B20 manganese silicide [P2_13, cubic], +1.5% uniaxial deformation along [001] by PBEsol => V/N 11.4 Å³/atom [experiment: unstrained MnSi (P213): volume 11.82 Å³/atom (diffraction)]
Ba2Pd2SeS3 [P-1, triclinic] by PBEsol => V/N 25.5 Å³/atom
CuCd2ScTe4 [Aem2, orthorhombic] by PBEsol => V/N 31.8 Å³/atom
Ge2As2Te5 [P-3m1, trigonal], +0.5% uniaxial deformation along [0001] by r²SCAN+rVV10 => V/N 27.6 Å³/atom
C6H8N2O2 [P2_1/c, monoclinic] by BEEF-vdW => V/N 9.7 Å³/atom [experiment: volume 9.13 Å³/atom (100 K, diffraction)]
Mo2WCo5Ni4 [Pmm2], at 4 GPa by r²SCAN => V/N 11.3 Å³/atom
GeSnO3 [R3m, rhombohedral] by rSCAN => V/N 13.5 Å³/atom
YAg [Cmcm] by PBEsol => V/N 23.7 Å³/atom [experiment: YAg (Pm-3m): volume 23.70 Å³/atom (diffraction)]
Ti3Ga3Al2 [Pmmm, orthorhombic] by mBEEF => V/N 15.5 Å³/atom
DyAgCu3Au [R3m, rhombohedral] by MACE-MPA-0 (machine-learned potential) => V/N 16.5 Å³/atom
β-dicobalt diphosphate by r²SCAN => V/N 10.7 Å³/atom [experiment: volume 11.36 Å³/atom (298 K, diffraction)]
CsRbHgTe [F-43m] by r²SCAN => V/N 43.0 Å³/atom
Cd5HgS3Se3 [P3m1, trigonal] by rev-vdW-DF2 => V/N 27.9 Å³/atom
SnV3S5Te3 [P3m1, trigonal] by r²SCAN+D3(BJ) => V/N 21.5 Å³/atom
Fe7Pt [I4/mmm, tetragonal] by PBEsol => V/N 11.8 Å³/atom
Sr4Pd8Bi3Sb [Fmm2], -3% biaxial strain in the (010) plane by r²SCAN => V/N 23.7 Å³/atom
CuBiOTe [P4/nmm, tetragonal] by r²SCAN => V/N 19.6 Å³/atom
cobalt(III) oxyfluoride [P4_12_12, tetragonal] by PBEsol (remark: not the ground state) => V/N 9.5 Å³/atom
Cd2Zn4S2TeSe3 [Cm] by PET-OMAD-S+D3(BJ) (machine-learned potential) => V/N 23.3 Å³/atom
Rb4BeAsP [R3m, rhombohedral] by HSE06 => V/N 37.6 Å³/atom
Sr8Ir4Fe3Co [R3m, rhombohedral] by PBEsol => V/N 29.7 Å³/atom
VCo [Pm-3m, cubic] by MEAM (force field) => V/N 11.3 Å³/atom
ZrSn2S2Se4 [Cm], at 1 GPa by optPBE-vdW => V/N 25.6 Å³/atom
TaMo2Se6 [Cm, monoclinic] by rev-vdW-DF2 => V/N 20.8 Å³/atom
HfAuSi2 [P4/nmm] by MS0 => V/N 16.5 Å³/atom
Fe4Sb4Se3S [P1] by PET-OMAD-S (machine-learned potential) => V/N 17.1 Å³/atom
LaGdBiO2 [P4/mmm, tetragonal] by PBEsol => V/N 21.5 Å³/atom
Pb5H10N2Te2 [C2/c, monoclinic], at p = 6 GPa by rVV10 => V/N 15.3 Å³/atom
palladium monoselenide [R-3m, rhombohedral] by optB86b-vdW => V/N 19.4 Å³/atom [experiment: PdSe (P42/mbc): volume 19.50 Å³/atom (153 K, diffraction)]
YWO4 [I41/a], at 6 GPa by r²SCAN => V/N 11.9 Å³/atom
V2CrB6 [P6/mmm, hexagonal] by LDA (remark: doubtful) => V/N 7.4 Å³/atom
TiV2NiSi2 [R-3m, rhombohedral] by SevenNet-l3i5 (machine-learned potential) => V/N 15.5 Å³/atom